Benchmark for NaTiF4 (Pbcn)

Volume: calculated: r²SCAN+U+rVV10 12.98 Å³/atom; r²SCAN+U 13.2 Å³/atom; r2SCAN 13.11 Å³/atom | experiment: 13.21 Å³/atom (diffraction)